First-principles data

AlRh [R-3m]; PET-OMAD-S (machine-learned potential); average volume per atom 13.1 A^3/atom
NiAl3 [P-6m2]; PET-OMat-S (machine-learned potential); average volume per atom 14.4 A^3/atom
rocksalt HfC [Fm-3m, #225], at a pressure of 4 GPa; r²SCAN; average volume per atom 12.3 A^3/atom
double perovskite Ba2MgWO6 [Fm-3m, #225], at a pressure of 2.5 GPa; PET-OMat-S (machine-learned potential); average volume per atom 13.6 A^3/atom; vs experiment: Ba2MgWO6 (Fm-3m) at ambient pressure: volume 13.35 Å³/atom (diffraction)
hcp Sc; PET-OMat-S (machine-learned potential); average volume per atom 24.7 A^3/atom; vs experiment: volume 24.81 Å³/atom (diffraction)
NaO3Br [R3m, #160]; SevenNet-0 (machine-learned potential); average volume per atom 17.2 A^3/atom; vs experiment: NaO3Br (P213): volume 15.09 Å³/atom (diffraction)
BeZnS2 [P-4m2]; GGA-PBEsol; average volume per atom 16.5 A^3/atom
AlB2N2P [I-4m2, #119], ε_[100] = -2.4%, uniaxial; DFT-LDA; average volume per atom 9.0 A^3/atom